Simulation summary

Cd3Sn3S2Se4 in P-3m1 by PET-OMAD-S (machine-learned potential) -> modulus of rigidity (Hill average) 19.52 GPa, Young's modulus (Voigt–Reuss–Hill average) 52.80 GPa, elastic tensor component C11 82.47 GPa, elastic tensor component C12 40.08 GPa, elastic tensor component C13 53.01 GPa, elastic tensor component C33 82.68 GPa
Zn3Sb6SeS2 in Cm by rVV10 (remark: doubtful: it relaxed to a cell whose proportions differ from the given one's by over 8%) -> modulus of rigidity (Hill average) 15.57 GPa, Young's modulus (Voigt–Reuss–Hill average) 40.31 GPa, highest Γ-point phonon frequency of the simulation cell 295.6 cm-1, ΔE_mix vs. R3m ZnSb2Se and R3m ZnSb2S -1.108 meV atom⁻¹, Voigt-Reuss-Hill Poisson ratio ν_VRH 0.295
ordered Sn0.75Si0.25O2 in R-3 by PET-OMat-S (machine-learned potential) -> modulus of rigidity (Hill average) 111.0 GPa, Young's modulus (Voigt–Reuss–Hill average) 284.2 GPa, elastic tensor component C11 391.5 GPa, elastic tensor component C12 160.0 GPa, elastic tensor component C13 104.2 GPa, elastic tensor component C33 424.1 GPa
NiZnGe in Pmmm by SevenNet-0 (machine-learned potential) -> modulus of rigidity (Hill average) 31.28 GPa, Young's modulus (Voigt–Reuss–Hill average) 85.90 GPa, Voigt-Reuss-Hill Poisson ratio ν_VRH 0.373, polycrystalline longitudinal elastic wave velocity v_l 4.640 km/s, transverse elastic wave velocity in the polycrystal 2.088 km/s, Debye temperature (elastic) 283.2 K
Nb5Al3 in Cmmm by PET-MAD-S 1.6 (machine-learned potential) -> modulus of rigidity (Hill average) 64.82 GPa, Young's modulus (Voigt–Reuss–Hill average) 168.5 GPa, Voigt-Reuss-Hill Poisson ratio ν_VRH 0.300, polycrystalline longitudinal elastic wave velocity v_l 5.856 km/s, transverse elastic wave velocity in the polycrystal 3.130 km/s, Debye temperature (elastic) 403.9 K
HfTi2Zn3 in P-3m1 by PET-OMat-S (machine-learned potential) -> modulus of rigidity (Hill average) 49.06 GPa, Young's modulus (Voigt–Reuss–Hill average) 128.6 GPa, elastic tensor component C11 206.7 GPa, elastic tensor component C12 76.58 GPa, elastic tensor component C13 56.07 GPa, elastic tensor component C33 229.1 GPa
Sr3SnSe4 in Pm-3m by PET-OMAD-S (machine-learned potential) -> modulus of rigidity (Hill average) 26.07 GPa, Young's modulus (Voigt–Reuss–Hill average) 66.28 GPa, highest Γ-point phonon frequency of the simulation cell 156.5 cm-1, Voigt-Reuss-Hill Poisson ratio ν_VRH 0.271, polycrystalline longitudinal elastic wave velocity v_l 4.075 km/s, transverse elastic wave velocity in the polycrystal 2.283 km/s
chalcopyrite CuInSe2 in I-42d by PET-OMAD-S (machine-learned potential) -> modulus of rigidity (Hill average) 20.03 GPa, Young's modulus (Voigt–Reuss–Hill average) 54.09 GPa, elastic tensor component C11 74.23 GPa, elastic tensor component C12 51.88 GPa, elastic tensor component C13 53.17 GPa, elastic tensor component C33 76.46 GPa; vs experimental value: shear modulus 21.81 GPa (polycrystal, 295 K, from pulse-echo speeds of sound), Young's modulus 68.8 GPa (chalcopyrite, ultrasound)